AsGaSe2Te (R3m); rev-vdW-DF2; volume 24.8 Å³ per atom
fcc Ir (Fm-3m, cubic); TPSS; volume 14.3 Å³ per atom [expt.: volume 14.15 Å³/atom (diffraction)]
Zn2HfSnO6 (R3), at 8 GPa; PBEsol; lattice constant a 5.217 Å; lattice constant c 13.92 Å; density 7.956 g/cm³; mean distance to the nearest neighbour 1.980 Å; shortest distance from Zn to its first shell of neighbours 1.965 Å; longest distance from Zn to its first shell of neighbours 1.975 Å
Al8Cu2PtRh (C222, orthorhombic); PBE; energy of formation -0.44 eV per atom
NiPt7 (P2/m, monoclinic), biaxially strained by -1% in the (001) plane; MEAM (force field); energy relative to the unstrained cell 3.351 meV/atom; mean in-plane stress, positive in tension -3.761 GPa
diopside (MgCaSi2O6) (C2/c, monoclinic), +1.5% uniaxial strain parallel to [010]; rigid-ion Morse (force field); energy relative to the unstrained cell 1.017 meV/atom; uniaxial stress, positive in tension 1.909 GPa
ZnPbSeTe (R3m, rhombohedral); HSE06@PBE; theoretical band gap 1.37 eV
CoF2 (P42/mnm), -1.5% biaxial strain in the (001) plane; PET-OMat-S (machine-learned potential); energy relative to the unstrained cell 2.355 meV/atom; mean in-plane stress, positive in tension -2.105 GPa
AlWN2 (P63/mmc, hexagonal); optB88-vdW; density of states within about 0.2 eV of the Fermi level 0.311 states/eV per atom
TiPt4Te6Se4 (P3m1), -1.2% biaxial strain in the (0001) plane; rev-vdW-DF2; density of states within about 0.4 eV of the Fermi level 0.393 states/eV per atom; energy relative to the unstrained cell 2.848 meV/atom; mean in-plane stress, positive in tension -1.673 GPa
delafossite InCuO2 (R-3m, rhombohedral), -1% uniaxial strain parallel to [0001]; PBE; mean transverse strain 0.411 %
CaCdMg2Se4 (Cm, monoclinic), biaxially strained by +1% in the (001) plane; PBEsol; mean electron mass 0.18 electron masses
Ge2Sb2Te5 (Cm); PBE; volume 32.2 Å³ per atom
Sr2HfTiO6 (Amm2), started as Cm; SevenNet-0 (machine-learned potential); energy relative to the Amm2 structure 0.00 meV/atom
TiSnBa2O6 (Amm2, orthorhombic), +1% biaxial (001) strain at constant perpendicular cell length; PBEsol; mean distance to the nearest neighbour 2.129 Å; shortest distance from Ti to its first shell of neighbours 1.847 Å; longest distance from Ti to its first shell of neighbours 1.971 Å
Ga3PBiSb (Imm2, orthorhombic); PET-OMat-S (machine-learned potential); bulk modulus 47 GPa
GaScO3 (Cm, monoclinic); PBEsol; volume 11.2 Å³ per atom
Ga3P2As (Imm2, orthorhombic); LDA (remark: doubtful: it includes the strain energy of another functional's geometry); energy of formation -0.36 eV per atom
ordered In0.5Ga1.5O3 (Cm, monoclinic); GFN1-xTB (tight binding); volume 12.5 Å³ per atom
HYO2 (Pnma, orthorhombic); PBE; mean electron mass 0.50 electron masses
In6PAs3Sb2 (P3m1, trigonal), +2.4% biaxial (0001) strain at constant perpendicular cell length; r2SCAN; density of states within about 0.4 eV of the Fermi level 0.445 states/eV per atom; energy relative to the unstrained cell 12.42 meV/atom; mean in-plane stress, positive in tension 3.164 GPa
RuHfPb2O6 (Fm-3m, cubic); PW91; net moment 0.20 μB per atom
Mg2CdZnO4 (Pm), +2.25% shear strain between [001] and [010]; r2SCAN; energy relative to the unstrained cell 0.629 meV/atom; shear stress 0.710 GPa
ordered Si0.5Ge0.125Sn0.375 (Cm, monoclinic); LDA (remark: without LO-TO splitting); top optical phonon 419 cm⁻¹
Ge2NPO (Cc, monoclinic), biaxially strained by +3.6% in the (001) plane; PBEsol; mean electron mass 0.27 electron masses
MoSSe, nanosheet, both in-plane lattice constants changed by -2%; PET-OMAD-S (machine-learned potential); lowest optical phonon at the zone centre (negative if imaginary) 133.8 cm⁻¹
SnMnLiO4 (Pmc21, orthorhombic), FM spin arrangement; PBEsol; volume 11.2 Å³ per atom
MnBi2VO6 (C2/c); PBE+U; volume 13.0 Å³ per atom
WTaC2 (P4/mmm, tetragonal), biaxially strained by +3.6% in the (100) plane; CHGNet 0.3.0 (machine-learned potential); volume 11.1 Å³ per atom
reidite (ZrSiO4), biaxially strained by +0.5% in the (001) plane; rigid-ion Morse (force field); energy relative to the unstrained cell 0.944 meV/atom; mean in-plane stress, positive in tension 3.016 GPa
BiPTe2 (P3m1); MACE-MPA-0+D3(BJ) (machine-learned potential); volume 28.2 Å³ per atom
Al2PBr (P-6m2); rev-vdW-DF2; volume 25.6 Å³ per atom